DFT results

In experiments on HgS (F-43m), the volume is 25.05 Å³/atom (diffraction).
Q: What does PET-OMAD-S (machine-learned potential) give for HgS [R3m]?
A: The volume per atom is 25.3 Å³ per atom.

Task: estimate the N12-SX result for monoclinic Bi₂PbSe₂Te₂ [P2/m] (+3% uniaxial deformation along [100], cell otherwise fixed).
Answer: computed energy band gap 0.86 eV

Q: What does MS2 give for tetragonal BaLaO₆Ru₂ [P4/mmm]?
A: The density of electronic states g(E) within roughly 0.2 eV on either side of the Fermi level is 0.387 states/eV per atom, the spin polarization ratio near the Fermi energy is -90.44 % and the highest spin moment of any atom is 1.083 μB.

Q: What does PET-OMat-S (machine-learned potential) give for orthorhombic Co₂NiPt₂ [Imm2]?
A: The modulus of rigidity (Hill average) is 81.64 GPa, the Hill-averaged Young's modulus is 215.8 GPa, the Poisson's ratio from the Hill-averaged bulk and shear moduli is 0.322, the v_L (polycrystal) is 4.628 km s⁻¹, the transverse sound velocity v_t of the polycrystalline aggregate is 2.372 km s⁻¹ and the θ_D^el is 336.7 K.

Q: What does PBEsol give for rhombohedral CaCu₄In₂Sn [R3̄m]?
A: The minimum optical phonon frequency ω_min at the Γ point (imaginary modes negative) is 39.48 cm^-1.

Task: estimate the SG4 result for trigonal LaSi₂SrZn₂ [P3̄m1] (+0.75% (0001) biaxial strain).
Answer: volume per atom 22.6 Å³ per atom

Task: estimate the PBEsol+U result for LuLa3O [Pm-3m].
Answer: density of electronic states g(E) within roughly 0.4 eV on either side of the Fermi level 0.910 states/eV per atom

Task: estimate the N12-SX result for C6H8B2O4 [P-1] (+2.4% biaxial strain in the (010) plane, other dimensions held).
Answer: m_e* 1.80 m_e

Q: What does r2SCAN give for monoclinic As₂Nb₃Sb₂Ta [Cm]?
A: The calculated density is 9.158 g/cm^3, the average distance from each atom to its closest neighbor is 2.663 Å, the lattice constant a is 12.49 Å, the unit-cell parameter b is 3.570 Å, the lattice parameter c is 7.232 Å and the β angle of the conventional unit cell is 106.3 °.

Task: estimate the r2SCAN result for orthorhombic Hf₃OSi [Cmcm] (at a pressure of 1.5 GPa).
Answer: maximum distance from Si to its first-shell neighbors 2.778 Å and volumetric strain -0.835 %

Task: estimate the PET-MAD-S 1.6 (machine-learned potential) result for GaAl4N5 [I4/m] (-4.5% uniaxial strain along [100]).
Answer: strain energy E_s 21.71 meV atom⁻¹ and tension-positive uniaxial stress -19.50 GPa

Task: estimate the rVV10 result for C5H10CdN4O4S2 [P212121] (at 4 GPa).
Answer: minimum optical phonon frequency ω_min at the Γ point (imaginary modes negative) 39.93 cm^-1

Q: What does SevenNet-l3i5 (machine-learned potential) give for Gd4PtHg2Ga [Pmmm] (-1.5% uniaxial strain along [010]) (remark: without LO-TO splitting)?
A: The top zone-centre optical mode is 130 cm^-1.

Measurements on C10H5F5Fe (P21/m) find a volume of 10.81 Å³/atom (100 K, diffraction).
Q: What does r²SCAN+D3(BJ) give for C10H5F5Fe [P21/m]?
A: The volume per atom is 10.5 Å³ per atom.

Task: estimate the r2SCAN result for cubic BaBiCaO₆Sn [F4̄3m] (in the BaSrSnBiO₆ lattice).
Answer: density of electronic states g(E) within roughly 0.2 eV on either side of the Fermi level 0.108 states/eV per atom

Task: estimate the LDA+SOC result for tetragonal Ba₂S₆SnTi [P4mm] (-2.4% (001) biaxial strain).
Answer: density of electronic states g(E) within roughly 0.2 eV on either side of the Fermi level 0.294 states/eV per atom

Q: What does optB86b-vdW give for orthorhombic Ag₃Cu₃Ga₂ [Pmmm] (remark: doubtful: it includes the strain energy of another functional's geometry)?
A: The formation energy from the elements is 0.01 eV per atom.

Q: What does LDA+SOC give for orthorhombic Hf₅In [Cmmm]?
A: The density of electronic states g(E) within roughly 0.2 eV on either side of the Fermi level is 1.119 states/eV per atom.

Q: What does r2SCAN give for NbCu3 [I4/mmm]?
A: The formation energy from the elements is 0.09 eV per atom.

Q: What does r2SCAN give for orthorhombic Ru₆Ti₅ [Immm] (-2% (100) biaxial strain)?
A: The maximum distance from Ru to its first-shell neighbors is 3.033 Å and the out-of-plane strain normal to (100) is 1.986 %.

Q: What does HSE06 give for V2GaS4 [I41/amd] (+1% uniaxial strain along [110]) (remark: doubtful: the run may have ended in a false, metastable or unconverged electronic or spin state)?
A: The computed energy band gap is 0.00 eV.

Q: What does PBEsol give for Zr8Pt4Zn3Hg [Immm] (+3% biaxial strain in the (001) plane)?
A: The density of electronic states g(E) within roughly 0.4 eV on either side of the Fermi level is 0.882 states/eV per atom, the strain energy E_s is 10.42 meV atom⁻¹ and the half-trace of the in-plane stress tensor (compression negative) is 3.675 GPa.

Q: What does v2-sregTM give for orthorhombic Ga₄NP₂Sb [Pmm2]?
A: The density of electronic states g(E) within roughly 0.2 eV on either side of the Fermi level is 0.145 states/eV per atom.

Task: estimate the rVV10 result for monoclinic C₅FeO₅ [C2/c] (at a pressure of 1.5 GPa).
Answer: minimum optical phonon frequency ω_min at the Γ point (imaginary modes negative) 44.12 cm^-1

Task: estimate the r²SCAN+D3(BJ)+SOC result for trigonal NbS₂Se₂W [P3̄m1].
Answer: computed energy band gap 0.00 eV

Measurements on O2Si (hexagonal, P3121) at ambient pressure find a band gap of 8.9 eV (direct).
Q: What does r²SCAN0 give for orthorhombic O₂Si [Ama2] (at a pressure of 8 GPa)?
A: The computed energy band gap is 9.31 eV.

Task: estimate the PBEsol result for CSi5 [R32] (-1% biaxial strain in the (0001) plane).
Answer: strain energy E_s 2.883 meV atom⁻¹ and half-trace of the in-plane stress tensor (compression negative) -2.886 GPa

Q: What does r2SCAN give for tetragonal HgSeTe₄Zn₄ [I4mm]?
A: The volume per atom is 25.3 Å³ per atom.

Task: estimate the OFR2 result for tetragonal Au₂PtSc₃ [P4/mmm].
Answer: formation energy from the elements -0.96 eV per atom

Task: estimate the r2SCAN result for orthorhombic Co₂Cu₃Ni₂ [Imm2] (-1% [001] uniaxial strain).
Answer: density of electronic states g(E) within roughly 0.2 eV on either side of the Fermi level 0.730 states/eV per atom, spin polarization ratio near the Fermi energy -59.80 %, highest spin moment of any atom 2.002 μB, strain energy E_s 0.842 meV atom⁻¹ and tension-positive uniaxial stress -2.643 GPa

Task: estimate the PBEsol result for orthorhombic CCr₂N₃Zr₂ [Imm2] (FM).
Answer: net magnetization 0.14 μ_B/atom

Q: What does PBEsol+DMFT give for CrB-type VB [Cmcm] (-4.5% uniaxial strain along [010])?
A: The max. long-lived d moment (PM state) is 0.106 μB, the instantaneous d-shell moment (maximum over sites) is 1.757 μB and the mass enhancement m*/m is 1.169.